Simulation summary

- Tc2GaAlGe2 [P4mm], (103) surface: r2SCAN meta-GGA (remark: may be polar) γ_surf 2.0 J/m^2
- ZnB2Se4 [Pban, no. 50], gap: G0W0, wavelength: 532, pitch: 239, height: 266: r2SCAN+rVV10 with the gap of G0W0 from r2SCAN, with independent particles thin-film refractive index (n) at λ = 532 nm 2.32, thin-film extinction coefficient (k) at λ = 532 nm 0.00
- Ca3N2 (calcium nitride) [Pbca, no. 61]: HSE06 hybrid DFT theoretical smallest direct band-gap energy Eg,dir 2.01 eV [experiment: Ca3N2 (α, anti-bixbyite, Ia-3): band gap = 1.55 eV]
- Ga2Mn6Na3As6Te2 (0001) [P-3m1, no. 164]: r2SCAN meta-GGA work function Φ 3.0 eV
- Be2CuBS4 (120) [Pmn21, no. 31]: r2SCAN meta-GGA γ_surf 0.6 J/m^2
- Li3N2 (lithium nitride) [Immm, no. 71]: r2SCAN, for the best-conducting or the mean polarisation lowest plasmon energy ħω_p (highest-conductivity or averaged polarization) 3.09 eV
- Ba-Ca-Ag compound BaCaAg4 [P6/mmm, no. 191]: G0W0 from r2SCAN G0W0 quasiparticle lifetime of electrons 2 eV above the Fermi level 4.6 fs, G₀W₀ IMFP for 2 eV electrons 1.9 nm, G₀W₀ IMFP for 5 eV electrons 0.6 nm, G0W0 hole lifetime at 2 eV 4.6 fs, G0W0 hole inelastic mean free path at 2 eV 2.3 nm
- MgCd2Te3 [Cc]: r2SCAN+rVV10 bulk modulus K 41 GPa
- Mg2Zn5Al2Br4Cl2O14H14F4 [P-1, no. 2]: HSE06 hybrid DFT theoretical smallest direct band-gap energy Eg,dir 3.42 eV, theoretical SOC-corrected band gap 3.15 eV
- HfRuSi [P-62m]: r2SCAN meta-GGA bulk modulus K 214 GPa
- In3SnO6 (indium tin oxide) [R-3, no. 148]: r2SCAN+rVV10 magnetic moment 0.0 μB per atom
- ZnTi2MoO8 (zinc titanium molybdenum oxide) [P2/c, no. 13]: r2SCANh cell volume per atom 10 Å³ per atom
- SrZn2P2 [P-3m1]: r2SCAN meta-GGA theoretical smallest direct band-gap energy Eg,dir 1.26 eV [experiment: smallest direct gap = 1.89 eV (powder, diffuse reflectance)]
- CuAu2TaSe4 [P-42m]: HSE06 hybrid DFT theoretical E_gap 1.4 eV
- K2AgAuS2 [C2/m]: r2SCANh ion-clamped dielectric constant 4.17, lowest optical phonon frequency at Γ 57 cm^-1, highest zone-centre vibrational frequency including the LO shift 352 cm^-1
- Cu-Ag compound Cu3Ag [P4/nmm, no. 129]: r2SCAN, at 300 K with vibrations vibrationally corrected r²SCAN volume at 300 K 13.15 Å³ per atom
- Ni5Si3 (nickel silicide) [P63/mcm, no. 193]: linear response in r2SCAN λe-ph 0.31
- Mg3HgTe4 (magnesium mercury telluride) [I-42m, no. 121]: HSE06 hybrid DFT theoretical smallest direct band-gap energy Eg,dir 2.28 eV, theoretical SOC-corrected band gap 2.00 eV
- KSr3Ta4O12 (potassium strontium tantalum oxide) [P4/mmm, no. 123]: r2SCAN meta-GGA formation energy per atom -3.1 eV atom⁻¹
- YTaIr2Sb2 [I-42d], (100) surface: r2SCAN meta-GGA γ_surf 1.8 J/m^2
- AlSiS3 [R-3, no. 148]: HSE06+D3 cell volume per atom 18 Å³ per atom
- SrCs2GeO4 [P21/m, no. 11]: DD-r2SCANH with spin-orbit coupling bandgap difference (lowest direct − fundamental, DD-r2SCANH) 0.00 eV
- LuMgFeO4 (lutetium magnesium iron oxide) [R3m, no. 160], (10-11) surface plane: r2SCAN+U (remark: may be polar) γ_surf 1.2 J/m^2
- Ac2PbSe (actinium lead selenide) [I41/amd, no. 141]: r2SCAN+rVV10 formation energy per atom -1.5 eV atom⁻¹